Simulation summary

## tetragonal strontium fluoride (SrF2) (P42/mnm)
HSE06+BSE results
binding energy of the lowest direct exciton: 1.776 eV
refractive index at 589 nm with excitons: 1.511
experiment: SrF2 (Fm-3m): refractive index = 1.4392 (at 546 nm, 288 K)

## MoWGe4 (Cmmm), at 3 GPa
HSE06 results
computed band gap: 0.00 eV

## TiNbV2N4 (P3m1)
r²SCAN results
lattice constant a: 3.486 Å
lattice constant c: 8.335 Å
density: 5.656 g/cm³
mean distance to the nearest neighbour: 1.994 Å

## tetragonal Ru2LaSi2N (I4/mmm), -3% strain applied along the [110] axis
PET-OMat-S (machine-learned potential) results
remark: without LO-TO splitting
highest zone-center phonon: 945 cm-1

## tetragonal RuCu2Al4 intermetallic (I4/mmm)
MS1 results
volume: 14.4 Å³/atom

## tetragonal potassium barium tantalum oxide (K2BaTa2O7) (I4/mmm)
MACE-MPA-0 (machine-learned potential) results
remark: without LO-TO splitting
highest zone-center phonon: 800 cm-1

## davemaoite (CaSiO3) (Pm-3m)
CHGNet 0.3.0+D3(BJ) (machine-learned potential) results
remark: without LO-TO splitting
highest zone-center phonon: 681 cm-1

## orthorhombic Zr5Ru intermetallic (Cmmm)
LDA results
remark: doubtful: it includes the strain energy of another functional's geometry
formation energy: -0.16 eV/atom

## ZnS (P63mc), at 10 GPa
r2SCAN0 results
volume: 17.7 Å³/atom
experiment: ZnS (4-layer polytype, P63mc) at ambient pressure: volume = 19.81 Å³/atom (diffraction)

## monoclinic KHO (P21)
LDA results
volume: 11.9 Å³/atom
experiment: KHO (P21/c): volume = 14.04 Å³/atom (diffraction)

## tetragonal lead mercury magnesium telluride (PbHg2MgTe4) (I-4)
DD-RSH-CAM+SOC results
computed band gap: 1.30 eV

## In2GaAsBi2 (I-4m2), on the lattice of In2GaAsSb2
PBEsol results
lowest optical phonon at the zone centre (negative if imaginary): 16.31 cm⁻¹

## rhombohedral magnesium cadmium zinc selenide (Mg2CdZnSe4) (R3m)
SevenNet-l3i5 (machine-learned potential) results
volume: 26.9 Å³/atom

## ScIr2Ga2 (I4/mmm)
AM05+U results
density of states within about 0.2 eV of the Fermi level: 0.537 states/eV per atom

## La3As2P (P-3m1)
HSEsol results
bulk modulus: 76 GPa

## BaYAgSSe2 (Cmcm)
r²SCAN results
formation energy: -1.87 eV/atom

## orthorhombic Sc2ZnAl intermetallic (Pmma)
SevenNet-0 (machine-learned potential) results
volume: 19.2 Å³/atom

## InAl3N3P (Amm2)
PET-OMat-S (machine-learned potential) results
remark: without LO-TO splitting
highest zone-center phonon: 548 cm-1

## tetragonal silver copper titanium selenide (Ag2Cu2TiSe4) (I-42m)
PBEsol results
static dielectric constant: 10.7

## monoclinic Mg2Cu4SiGeS8 (Pm)
HISS results
computed smallest direct gap: 3.170 eV
hole mass (harmonic mean over directions): 0.755 m_e

## stannite Ag2CdGeSe4 (I-42m)
HISS results
computed smallest direct gap: 1.230 eV

## cubic In3Li intermetallic (Pm-3m)
r²SCAN results
electrons' mean free path at 300 K: 9.802 nm

## tetragonal MgZrRuAu intermetallic (P4mm)
TM results
formation energy: -0.42 eV/atom

## orthorhombic GeSi2 (Imma), at a pressure of 4 GPa
LDA results
volume: 19.7 Å³/atom

## AuPdSb (P213)
PBEsol results
remark: doubtful
density of states within about 0.4 eV of the Fermi level: 0.418 states/eV per atom

## cubic Sc4PSe3 (Pm-3m), (111) biaxial strain, ε = -2%
HSE06 results
energy relative to the unstrained cell: 7.158 meV/atom
mean in-plane stress, positive in tension: -2.908 GPa

## rhombohedral bismuth thallium selenide (BiTlSe3) (R3m)
PET-OMAD-S+D3(BJ) (machine-learned potential) results
remark: without LO-TO splitting
highest zone-center phonon: 170 cm-1

## hexagonal titanium gold nitride (Ti3AuN2) (P63/mmc)
LDA results
remark: doubtful: it includes the strain energy of another functional's geometry
formation energy: -1.64 eV/atom

## hexagonal CaZnSn intermetallic (P63mc), at a pressure of 1 GPa
HSE06 results
computed band gap: 0.00 eV

## tetragonal ordered W0.5Mo0.5Pt (P4/mmm), cell parameters taken from WMoRh2
r²SCAN results
lowest optical phonon at the zone centre (negative if imaginary): 107.1 cm⁻¹

## hexagonal ordered W0.8Mo0.2N (P-6m2)
PBEsol results
density of states within about 0.2 eV of the Fermi level: 0.539 states/eV per atom

## orthorhombic Hf4PdAg intermetallic (Cmmm)
MACE-MPA-0 (machine-learned potential) results
remark: without LO-TO splitting
highest zone-center phonon: 164 cm-1